{"formula": "TaNb5C6", "sg": "R32", "case": "at 3 GPa", "xc": "SevenNet-l3i5 (machine-learned potential)", "V/N [Å³/atom]": 11.6}
{"formula": "tetragonal sodium niobate", "sg": "P4/mbm", "case": "+1% (110) biaxial strain", "measured": "unstrained NaNbO3 (Pbcm): volume 11.92 Å³/atom (diffraction)", "xc": "PBE", "V/N [Å³/atom]": 12.4}
{"formula": "SnSi2Ge3", "sg": "P3m1", "xc": "PET-OMat-S (machine-learned potential)", "V/N [Å³/atom]": 24.4}
{"formula": "InAuPdBi", "sg": "F-43m", "xc": "PBE", "V/N [Å³/atom]": 22.2}
{"formula": "ordered PbS0.25Se0.75", "sg": "P4/mmm", "xc": "PBEsol", "V/N [Å³/atom]": 27.6}
{"formula": "MgZn4O5", "sg": "C2/m", "case": "+2.25% uniaxial strain along [001]", "xc": "PBEsol", "V/N [Å³/atom]": 9.7}
{"formula": "6H-ZnS", "sg": "P63mc", "case": "started as P63mc", "measured": "ZnS (10-layer polytype, P63mc): volume 19.76 Å³/atom (diffraction)", "xc": "Stillinger-Weber (force field)", "V/N [Å³/atom]": 19.8}
{"formula": "MoIrCuAl6", "sg": "I4mm", "xc": "LDA", "V/N [Å³/atom]": 16.5}
{"formula": "trigonal Se", "sg": "P3221", "case": "-1.5% uniaxial strain along [11-20]", "measured": "unstrained Se (P3121): volume 26.10 Å³/atom (diffraction)", "xc": "PBEsol+D3(BJ)", "remark": "doubtful: it relaxed to a cell whose proportions differ from the given one's by over 8%", "V/N [Å³/atom]": 22.0}
{"formula": "ordered In0.2Ga0.6Al0.2Sb", "sg": "R3m", "case": "-2% (0001) biaxial strain", "xc": "revTPSS", "V/N [Å³/atom]": 29.3}
{"formula": "ordered In0.5Al0.5P", "sg": "P-4m2", "xc": "LDA", "V/N [Å³/atom]": 22.3}
{"formula": "CaMn2Te3", "sg": "P-3m1", "xc": "PET-OMat-S (machine-learned potential)", "remark": "not the ground state", "V/N [Å³/atom]": 27.3}
{"formula": "AuAg2In3", "sg": "Amm2", "case": "-1% uniaxial deformation along [100]", "xc": "LDA", "V/N [Å³/atom]": 19.4}
{"formula": "Ba2Sn2O5Te", "sg": "I422", "case": "at 2 GPa", "xc": "r2SCAN", "V/N [Å³/atom]": 17.5}
{"formula": "natisite-type lithium titanium silicate", "case": "-0.75% (001) biaxial strain", "xc": "r2SCAN", "V/N [Å³/atom]": 10.0}
{"formula": "trimolybdenum phosphide", "sg": "I-42m", "case": "+0.5% (001) biaxial strain", "measured": "unstrained Mo3P (I-42m): volume 14.46 Å³/atom (173 K, diffraction)", "xc": "PBE", "V/N [Å³/atom]": 14.7}
{"formula": "ordered NiP0.5As0.5", "sg": "P-6m2", "xc": "BLYP", "V/N [Å³/atom]": 14.6}
{"formula": "Y2MnFeO6", "sg": "P-6m2", "xc": "PET-OMat-S (machine-learned potential)", "remark": "not the ground state", "V/N [Å³/atom]": 12.9}
{"formula": "GeSi5", "sg": "C2/m", "xc": "GFN1-xTB (tight binding)", "V/N [Å³/atom]": 22.3}
{"formula": "cesium magnesium fluoride", "sg": "Pm-3m", "xc": "r2SCAN", "V/N [Å³/atom]": 14.7}
{"formula": "Cu2HgSnSe4", "sg": "I-4", "measured": "Cu2HgSnSe4 (I-42m): volume 24.25 Å³/atom (diffraction)", "xc": "PBEsol+D3(BJ)", "V/N [Å³/atom]": 24.2}
{"formula": "niobium arsenide", "sg": "P6_3/mmc", "measured": "NbAs (I41md): volume 17.39 Å³/atom (diffraction)", "xc": "PET-OMAD-S (machine-learned potential)", "V/N [Å³/atom]": 17.7}
{"formula": "Ni3PdSi4", "sg": "Pm", "case": "-2.4% uniaxial strain along [010]", "xc": "MACE-MPA-0 (machine-learned potential)", "V/N [Å³/atom]": 12.7}
{"formula": "indium phosphide", "measured": "volume 25.03 Å³/atom (diffraction)", "xc": "PBEsol", "V/N [Å³/atom]": 25.3}
{"formula": "Cd7S2Se5", "sg": "R3m", "xc": "MACE-MPA-0 (machine-learned potential)", "V/N [Å³/atom]": 29.1}
{"formula": "NiSnS3", "sg": "R3m", "xc": "LDA", "V/N [Å³/atom]": 17.2}
{"formula": "Ag2In", "sg": "Cm", "xc": "MACE-MPA-0 (machine-learned potential)", "V/N [Å³/atom]": 19.7}
{"formula": "potassium cobalt fluoride", "sg": "P4/mmm", "measured": "KCoF3 (Pm-3m): volume 13.49 Å³/atom (diffraction)", "xc": "MACE-MPA-0 (machine-learned potential)", "V/N [Å³/atom]": 14.3}
{"formula": "VNi15Al4", "sg": "P4/mmm", "xc": "PBE", "V/N [Å³/atom]": 11.2}
{"formula": "Ga4Al4As7Sb", "sg": "Pm", "case": "-2% uniaxial strain along [001]", "xc": "GFN1-xTB (tight binding)", "V/N [Å³/atom]": 23.2}
{"formula": "Mn2CrO4", "sg": "C2/c", "xc": "vdW-DF-cx", "V/N [Å³/atom]": 10.6}
{"formula": "2H-WSSe", "xc": "MACE-MPA-0+D3(BJ) (machine-learned potential)", "V/N [Å³/atom]": 19.5}